First-principles data

rhombohedral CuSbS₃ [R3̄] by r2SCAN+rVV10 => cell volume per atom 20.7 Å^3/atom
tetragonal Sr₂RhO₄ [I4₁/acd] by r²SCAN => cell volume per atom 13.7 Å^3/atom
TiW2O8 [C2/c] by r2SCAN+rVV10 => cell volume per atom 11.7 Å^3/atom
Rb2NaMnF6 [I4/mmm] by r²SCAN => cell volume per atom 15.0 Å^3/atom [measured: volume 15.15 Å³/atom (diffraction)]